First-principles data

According to HSE, rhombohedral Hg3Al2Se6 [R3] has a theoretical min. direct gap of 1.478 eV.

According to SCAN, monoclinic Ga4TaNb3O16 [C2] has a theoretical min. direct gap of 3.863 eV.

According to revTPSS, monoclinic ZrMoWO8 [Cm] (pressure: 12 GPa) has a theoretical min. direct gap of 3.201 eV.

At the r²SCAN level, rhombohedral potassium metaniobate [R3m] shows a theoretical min. direct gap of 3.480 eV.

According to GAM, monoclinic C6Br4O6Ru2 [C2/m] (applied [100]–[010] shear of +3.6%) has a theoretical min. direct gap of 2.253 eV.

According to HSE06+D3, triclinic C9H6FNO3Te [P-1] has a theoretical min. direct gap of 2.608 eV.

At the GGA-PBEsol level, orthorhombic Rb2Ag2HfSe4 [C222] shows a theoretical min. direct gap of 1.893 eV.

At the HSE06+D3 level, Ga5Al3Se5S3 [P3m1] (+0.75% uniaxial strain along [1-100]) shows a theoretical min. direct gap of 2.330 eV, a total energy per atom referenced to zero strain of 0.328 meV per atom and a tension-positive uniaxial stress of 0.683 GPa.

According to r²SCANh, LaGaO3 [Pm-3m] has a theoretical min. direct gap of 4.888 eV and a median of the energy distribution of optical transitions of 9.542 eV. Measurements on LaGaO3 (Pnma) find a band gap of 4.4 eV.

According to MS0, tetragonal ZnY2SnN4 [I-42m] has a theoretical min. direct gap of 1.728 eV.

According to r²SCAN0, orthorhombic CsRbMgH4 [Cmcm] has a theoretical min. direct gap of 5.354 eV.

At the r²SCAN+D3(BJ) level, triclinic As5P3 [P1] (P1 chemical order, 42% hetero-pairs) (remark: doubtful: the gap is so narrow that the bands may be crossed or inverted) shows a theoretical min. direct gap of 0.019 eV.

According to HSE, α-cristobalite silicon(IV) oxide [P41212] (applied [001]–[110] shear of +3%) has a theoretical min. direct gap of 7.382 eV, a hole effective mass mh* harmonically averaged over directions of 1.671 m_e, a total energy per atom referenced to zero strain of 3.387 meV per atom and a shear stress component of 2.374 GPa. Experimentally, unstrained SiO2 (P42/mnm) has an optical gap of 8.75 eV (single crystal, 290 K, optical absorption threshold).

According to HSE, cubic Sr4Ga6O12S [I-43m] (+2.25% equibiaxial strain in (001), other strain components zero) has a theoretical min. direct gap of 3.518 eV.

According to DFT-LDA, C14H18Au2Cl4N2 [C2/m] (+1.5% biaxial strain in the (001) plane, other dimensions held) has a theoretical min. direct gap of 1.581 eV.

According to GW (G0W0@r²SCAN), CuBiW2O8 [P1] (at 10 GPa) has a theoretical min. direct gap of 0.844 eV. Experiment gives CuBiW2O8 (P1) at ambient pressure a smallest direct gap of 1.95 eV (powder, optical absorption).